Compound; Space group; Case; Theory; Remark; Result; expt.
TaNbW4; Cmmm, no. 65; 1/1 SL; PW91; -; density of states within about 0.4 eV of the Fermi level 0.477 states/eV per atom; -
InGaSb2; C222, no. 21; -; AM05; -; density of states within about 0.4 eV of the Fermi level 0.411 states/eV per atom; -
FeCo2CSn; P4/mmm; -; DFT-LDA; -; "density of states within about 0.4 eV of the Fermi level 0.818 states/eV per atom; largest spin moment on one atom 0.000 μB"; -
PtPdSi; I-4m2, no. 119; -; DFT-LDA; -; density of states within about 0.4 eV of the Fermi level 0.407 states/eV per atom; -
CrFeCN; P3m1, no. 156; 4/4 SL; DFT (PBE); -; "density of states within about 0.4 eV of the Fermi level 0.792 states/eV per atom; spin polarisation near the Fermi level 2.54 %"; -
NbWMo6; Pmmm, no. 47; 1/1 SL; DFT (PBE); -; density of states within about 0.4 eV of the Fermi level 0.544 states/eV per atom; -
B2 MgAu; -; -; PBE+D4; -; density of states within about 0.4 eV of the Fermi level 0.275 states/eV per atom; -
Pd2Cu2InSnBi2; P3m1; 1 + 1 superlattice; DFT (PBEsol); -; density of states within about 0.4 eV of the Fermi level 0.372 states/eV per atom; -
PtPdTe2SeS; Pm, no. 6; 2/2 SL; r2SCAN meta-GGA; -; density of states within about 0.4 eV of the Fermi level 0.331 states/eV per atom; -
Ti2TaNbMo4; P2/m; 1 + 1 superlattice; DFT-LDA; -; density of states within about 0.4 eV of the Fermi level 1.039 states/eV per atom; -
Sc2TaVAl2As2; Pm, no. 6; 2/2 SL; DFT (PBE); -; density of states within about 0.4 eV of the Fermi level 0.478 states/eV per atom; -
NbW2CrP2; P4mm, no. 99; -; DFT (PBE); -; density of states within about 0.4 eV of the Fermi level 0.552 states/eV per atom; -
MnCrRhCo; P4/mmm, no. 123; 2/2 SL; DFT (PBEsol); -; "density of states within about 0.4 eV of the Fermi level 0.961 states/eV per atom; spin polarisation near the Fermi level 63.85 %; largest spin moment on one atom 3.171 μB"; -
BaSrMo2O6; P4/mmm, no. 123; -; r2SCAN meta-GGA; -; density of states within about 0.4 eV of the Fermi level 0.372 states/eV per atom; -
Li2CuHgSb2; P3m1, no. 156; 4/4 SL; PBEsol+D3(BJ); -; density of states within about 0.4 eV of the Fermi level 0.301 states/eV per atom; -
HfZrN2; P-6m2, no. 187; -; DFT-LDA; -; density of states within about 0.4 eV of the Fermi level 0.243 states/eV per atom; -
NbTaSi4; F222; -; DFT (PBE); -; density of states within about 0.4 eV of the Fermi level 0.316 states/eV per atom; -
CoRhNi2Cu2; Pmm2, no. 25; 1/1 SL; r2SCAN meta-GGA; -; "density of states within about 0.4 eV of the Fermi level 0.886 states/eV per atom; spin polarisation near the Fermi level -57.00 %; largest spin moment on one atom 2.023 μB"; -
TiVCo4Sn2; P4/nmm; 2 + 2 superlattice; LDA (VWN); doubtful; "density of states within about 0.4 eV of the Fermi level 0.895 states/eV per atom; spin polarisation near the Fermi level 11.64 %"; -
NbWS2Se2; Pm; -; PBE+D3(BJ); -; density of states within about 0.4 eV of the Fermi level 0.443 states/eV per atom; -
CoNiCu2Al4; P4/mmm, no. 123; 1/1 SL; DFT (PBE); -; "density of states within about 0.4 eV of the Fermi level 0.308 states/eV per atom; spin polarisation near the Fermi level -1.58 %; largest spin moment on one atom 0.541 μB"; -
MnFe3Pt2Ni2; Amm2; -; DFT (PBE); -; "density of states within about 0.4 eV of the Fermi level 1.008 states/eV per atom; spin polarisation near the Fermi level -30.40 %; largest spin moment on one atom 3.104 μB"; -
MnP (manganese phosphide); Pnma, no. 62; -; WC; -; "density of states within about 0.4 eV of the Fermi level 0.654 states/eV per atom; spin polarisation near the Fermi level -22.38 %; largest spin moment on one atom 1.321 μB"; ordered moment = 1.3 μB (for Mn)
Sc2TaNbRu2Fe2; Pma2, no. 28; 2/2 SL; DFT (PBEsol); -; "density of states within about 0.4 eV of the Fermi level 0.460 states/eV per atom; spin polarisation near the Fermi level 12.89 %"; -